Formula; Space group; System; measured; Method; Volume [Å³/atom]
SnNiAg₂; Pmm2, No. 25; -; -; RPBE; 18.0
NbV₂TiO₈; Pmmm, No. 47; -; -; PBE; 10.7
ReNbSSe₃; P3m1, No. 156; -; -; PBE+D3(BJ); 19.5
NiCdO₂; R-3m, No. 166; -1.2% biaxial strain in the (0001) plane; -; PET-OMat-S (machine-learned potential); 11.2
Pd₅Co₂Fe₃; C2/m, No. 12; -0.8% biaxial strain in the (100) plane; -; EAM (force field); 13.2
TaTiSn₂O₆; P4/mmm, No. 123; -; -; PBE; 13.0
PbHgS2; R3m; -; -; PET-OMat-S (machine-learned potential); 31.4
chalcopyrite AgAlSe2; I-42d; +3% biaxial strain in the (110) plane; unstrained AgAlSe2 (I-42d): volume = 23.83 Å³/atom (diffraction); PBE+D3(BJ); 25.2
SnSi₂O₆; C222, No. 21; +3% biaxial strain in the (100) plane; -; rigid-ion Morse (force field); 17.3
AlGaCdSe₄; I-4, No. 82; -; -; PBEsol+D3; 24.4
IrNiSi4; R-3m; -; -; PET-OMat-S (machine-learned potential); 14.5
YbNaS₂; R-3m, No. 166; +1% uniaxial strain along [0001]; unstrained YbNaS2 (R-3m): volume = 21.68 Å³/atom (293 K, diffraction); PBEsol; 21.4